Simulation summary

When rock-salt SrTe (Fm-3m) (-2% uniaxial strain along [001]) is calculated with HSE06@PBE, the calculated lowest direct band-gap energy E_dir is 3.168 eV. Measurements on unstrained SrTe (Fm-3m) find a smallest direct gap of 3.6 eV (optical spectroscopy).
We ran DFT-PBE on HfZrNb2N4 (Cmmm, no. 65) and found that its D(E) averaged from about 0.2 eV below to about 0.2 eV above EF is 0.429 states/eV per atom.
We ran PET-OMAD-S (machine-learned potential) on PbCl2 (lead dichloride) (Fm-3m, no. 225) and found that its lowest Γ-point phonon frequency excluding acoustic modes (imaginary reported as negative) is 75.43 cm⁻¹.
When HfMoN (P3m1) is calculated with DFT-r2SCAN, the K0 is 237 GPa.
When marcasite-type osmium diphosphide is calculated with DFT-PBEsol, the V/N is 14.6 Å³/atom. Experiment gives it a volume of 14.64 Å³/atom (diffraction).
We ran PW91 on rhombohedral germanium monotelluride and found that its calculated electronic band gap is 0.58 eV. When it is measured, the optical gap is 0.8 eV (crystalline, approximate absorption edge, probably Burstein-shifted above the true gap).
When WTaN2 (P3m1) is calculated with DFT-PBEsol, the formation energy per atom is -0.49 eV per atom.
We ran DFT-PBEsol on wurtzite ZnS (P63mc) (-2% biaxial strain in the (11-20) plane) and found that its average electron effective mass is 0.18 m0. In experiments on unstrained ZnS (P63mc), the electron mass is 0.28 m_e (experimental value quoted from Madelung's 1992 compilation).